| compound | symmetry | system | functional | theoretical E_g (direct) [eV] | experiment |
|---|---|---|---|---|---|
| Li2NbBiO6 | R-3 | +3% uniaxial strain along [0001] | PBE0@PBE | 3.663 | - |
| Mg2Cd2SSeTe2 | No. 25 | biaxially strained by +0.5% in the (001) plane | rSCAN | 1.585 | - |
| Sn2GeS6 | - | sheet | PBE | 1.515 | - |
| Li2NbSbO6 | No. 148 | - | WC | 3.104 | - |
| SnGeN2 | Ima2 | +0.5% biaxial strain in the (001) plane | SCAN | 1.749 | - |
| Li2TaAsO6 | No. 83 | fixed Li2TaNbO6 cell | HSE06 | 2.314 | - |
| Sn3S4Se2 | No. 12 | C2/m chemical order, 50% hetero-pairs | mBJ | 1.657 | - |
| MgZnO2 | R-3m | +1.5% biaxial strain in the (0001) plane, other dimensions held | PBE | 2.581 | MgZnO2 (alloy, P63mc): band gap 4.5 eV (film) |
| YTaO4 (yttrium tantalate) | No. 115 | at 12 gigapascals | PBEsol | 2.815 | YTaO4 (C2/c) at ambient pressure: band gap 5.0 eV (transmittance) |
| La2O3 (lanthanum oxide) | No. 60 | - | HSE06@PBE | 5.765 | La2O3 (C-form, Ia-3): optical gap 5.6 eV (film, onset of strong absorption, UV absorption edge) |
| SrTiO3 (strontium titanate) | No. 160 | - | PBE0 | 4.490 | SrTiO3 (Pm-3m): smallest direct gap 3.85 eV (spectroscopic ellipsometry at room temperature) |
| LuYO3 | No. 156 | fixed LaYO3 cell | PBEsol | 3.558 | - |